1. Ba2HfS4 (I4/mmm): hybrid DFT (HSE06) theoretical smallest direct gap 1.547 eV
2. triclinic CdZnSn2SbP3 (No. 1), pressure: 8 GPa: revPBE0+SOC theoretical smallest direct gap 1.839 eV
3. trigonal PSeCl (No. 156): PBEsol+D3 theoretical smallest direct gap 0.976 eV
4. tetragonal InAl2P2As (No. 119), biaxially strained by -4.5% in the (110) plane: SG4 theoretical smallest direct gap 1.254 eV
5. monoclinic Bi2InO4F (No. 12): B1WC theoretical smallest direct gap 3.413 eV
6. hexagonal LiO (lithium oxide) (No. 187), +4.5% [0001]/[11-20] shear strain: r²SCAN0 theoretical smallest direct gap 5.840 eV [experiment: unstrained LiO (P63/mmc): optical gap 3.0 eV (powder, 295 K, UV/Vis diffuse reflectance)]
7. rhombohedral Hg2Zn3S4Se (No. 160), using the Cd2Zn3S4Se cell parameters: BLYP+D3(BJ) theoretical smallest direct gap 0.474 eV
8. monoclinic TiGeO4 (No. 14): DD-r²SCANH theoretical smallest direct gap 3.436 eV
9. Lu2BiPO8 (C2): HISS theoretical smallest direct gap 4.062 eV
10. trigonal MgZn2P2 (magnesium zinc phosphide) (No. 164): r²SCAN50 theoretical smallest direct gap 4.403 eV
11. orthorhombic ordered Cd0.75Hg0.25Te (No. 25): hybrid DFT (HSE06) theoretical smallest direct gap 1.065 eV [experiment: Cd0.75Hg0.25Te (alloy, F-43m): optical gap 1.15 eV (film, electrodeposited as x = 0.72, annealed at 300 C with Hg loss, optical absorption)]
12. rhombohedral K2TlAsCl6 (No. 146), biaxially strained by -0.8% in the (11-20) plane: hybrid DFT (HSE06) theoretical smallest direct gap 3.097 eV
13. Cu2TeS (Cmc21), on the lattice of Ag2TeS: hybrid DFT (HSE06) (remark: doubtful) theoretical smallest direct gap 0.748 eV
14. orthorhombic ordered Mg0.75Zn0.25O (No. 65): DD-r²SCANH theoretical smallest direct gap 6.878 eV
15. tetragonal NaAlS2 (sodium aluminum sulfide) (No. 119): hybrid DFT (HSE06) theoretical smallest direct gap 4.007 eV
16. hexagonal FrLuS2 (francium lutetium sulfide) (No. 194), using the FrLuSe2 cell parameters: DD-r²SCANH theoretical smallest direct gap 3.681 eV
17. monoclinic Ag2CdSiSe3Te (No. 8): vdW-DF-cx theoretical smallest direct gap 0.343 eV
18. akimotoite (MgSiO3), +2.25% [11-20]/[0001] shear strain: DD-RSH-CAM theoretical smallest direct gap 10.49 eV [experiment: unstrained MgSiO3 (enstatite, Pbca): band gap 8.8 eV (300 K, normal-incidence specular reflectance)]
19. triclinic NaSnAlF6 (sodium tin aluminum fluoride) (No. 1): DFT (PBEsol) theoretical smallest direct gap 4.578 eV
20. LiLa2TaS4O2 (P1): hybrid DFT (HSE06) theoretical smallest direct gap 2.659 eV, direction-averaged hole mass m_h (harmonic mean) 0.768 m_0
21. monoclinic Sc2InGa2N5 (scandium indium gallium nitride) (No. 12): WC theoretical smallest direct gap 1.980 eV
22. monoclinic RbAgZnS2 (rubidium silver zinc sulfide) (No. 15), using the RbNaZnS2 cell parameters: DFT (r2SCAN) theoretical smallest direct gap 1.479 eV [experiment: unstrained RbAgZnS2 (alloy, I4/mmm): band gap 2.05 eV (UV-vis diffuse reflectance)]
23. AgHg2ScSe4 (I-42m), on the lattice of AgHg2AlSe4: GW (G0W0 from HSE06) theoretical smallest direct gap 1.789 eV
24. cubic CuBC4N4 (No. 215), (111) biaxial strain, ε_∥ = +2.4%, ε_⊥ = 0: HISS theoretical smallest direct gap 5.544 eV
25. rhombohedral YMg2SbO6 (No. 146), using the YCd2SbO6 cell parameters: hybrid DFT (HSE06) theoretical smallest direct gap 4.545 eV
26. monoclinic MgZnPb2Br8 (magnesium zinc lead bromide) (No. 12): DFT (LDA) theoretical smallest direct gap 2.907 eV
27. tetragonal BeMg3Se4 (beryllium magnesium selenide) (No. 121): hybrid DFT (HSE06) theoretical smallest direct gap 3.754 eV
28. orthorhombic ordered In0.75Al0.25N (No. 38): revPBE0 theoretical smallest direct gap 1.945 eV
29. BaSr2Ga4O9 (R32): revM06 theoretical smallest direct gap 5.957 eV
30. ScSb2Se2S2Br (C2/m), +2% uniaxial strain along [010]: r²SCAN+D3(BJ) theoretical smallest direct gap 1.563 eV
31. tetragonal ordered In0.5Al0.5Te (No. 140): DFT (r2SCAN) theoretical smallest direct gap 0.230 eV
32. tetragonal BiScO2S (No. 99): hybrid DFT (HSE06) theoretical smallest direct gap 3.415 eV, direction-averaged hole mass m_h (harmonic mean) 0.628 m_0